First-principles data

RbNaZrS3 [C2/c] / r2SCAN+rVV10 / volume per atom: 26.9 Å3/atom
orthorhombic La₄N₂Pt [Cmcm, No. 63] / r2SCAN meta-GGA / volume per atom: 22.9 Å3/atom
monoclinic AcI₈Mn₂ [C2/m, No. 12] / r2SCAN+U+rVV10 / volume per atom: 46.5 Å3/atom
triclinic F₆PbV [P-1, No. 2] / r2SCAN+U / volume per atom: 15.1 Å3/atom
orthorhombic Mn₂SiO₃(OH)₂·H₂O [Pca2₁, No. 29] / r2SCAN+U+rVV10 / volume per atom: 9.3 Å3/atom [lab value: volume = 9.39 Å³/atom (diffraction)]
Y3PdGe3 [C2/m] / r2SCAN meta-GGA / volume per atom: 21.4 Å3/atom
tungsten bronze K₂Nb₅O₁₅Y / r2SCAN meta-GGA / volume per atom: 13.4 Å3/atom
Ni2CoSi [P21/m] / r2SCAN meta-GGA / volume per atom: 10.6 Å3/atom